Within BEEF-vdW, ZrPtGe in P21/m is found to have a density of states within about 0.2 eV of the Fermi level of 0.587 states/eV per atom.
FeSb₂ in I4/mcm, tetragonal was studied in SCAN, where its density of states within about 0.2 eV of the Fermi level equals 0.478 states/eV per atom, its spin polarisation near the Fermi level equals -26.60 % and its largest spin moment on one atom equals 2.767 μB.
Within WC, TiPtCoAl in F4̄3m, cubic (remark: not the ground state) is found to have a density of states within about 0.2 eV of the Fermi level of 0.773 states/eV per atom, a mean Fermi velocity of 2.179 10⁵ m/s, a spin polarisation near the Fermi level of -11.85 % and a largest spin moment on one atom of 1.263 μB.
Ga₂AlPBi₂ in Imm2, orthorhombic was studied in OFR2, where its density of states within about 0.2 eV of the Fermi level equals 0.041 states/eV per atom.
Within rMS-RPBEl, ordered Sn₀.₄Si₀.₆ in Imm2, orthorhombic (pressurized to 1.5 GPa) is found to have a density of states within about 0.2 eV of the Fermi level of 0.056 states/eV per atom.
Within OFR2, IrNi₂MgB in P4/mmm, tetragonal (using the IrNi₂InB cell parameters) is found to have a density of states within about 0.2 eV of the Fermi level of 0.245 states/eV per atom and a largest spin moment on one atom of 0.001 μB.
Within MS-PBEl, RbCd₄P₂Bi in R3̄m, rhombohedral is found to have a density of states within about 0.2 eV of the Fermi level of 0.121 states/eV per atom.
Within DFT-PBEsol, ZrTi₂TaN₄ in P2/m, monoclinic is found to have a density of states within about 0.2 eV of the Fermi level of 0.407 states/eV per atom, a shear modulus (Hill average) of 179.4 GPa, a Young's modulus (Hill average) of 448.3 GPa, a Poisson's ratio (Hill average) of 0.250, a longitudinal speed of sound in a polycrystal of 7.899 km/s and a transverse speed of sound in a polycrystal of 4.563 km/s.
Within DFT-r2SCAN, LiY₂Ag in P4/mmm, tetragonal is found to have a density of states within about 0.2 eV of the Fermi level of 0.712 states/eV per atom and a mean Fermi velocity of 4.069 10⁵ m/s.
L10 CoPt in P4/mmm, tetragonal (ε_[001] = +1%, uniaxial) was studied in optB88-vdW, where its density of states within about 0.2 eV of the Fermi level equals 1.134 states/eV per atom, its mean Fermi velocity equals 3.838 10⁵ m/s, its spin polarisation near the Fermi level equals -63.68 %, its largest spin moment on one atom equals 1.843 μB, its energy relative to the unstrained cell equals 0.872 meV/atom and its uniaxial stress, positive in tension equals 2.067 GPa. Measurements on CoPt (P4/mmm) find an ordered moment of 1.7 μB (for Co, on a powder).
ScHfW4 in F-43m was studied in SCAN, where its density of states within about 0.2 eV of the Fermi level equals 0.639 states/eV per atom.
Ta₂Co₃Cu in R3̄m, rhombohedral was studied in DFT-PBEsol, where its density of states within about 0.2 eV of the Fermi level equals 1.048 states/eV per atom, its shear modulus (Hill average) equals 122.1 GPa, its Young's modulus (Hill average) equals 316.4 GPa, its elastic constant C11 equals 440.9 GPa, its elastic constant C12 equals 163.7 GPa and its elastic constant C13 equals 165.2 GPa.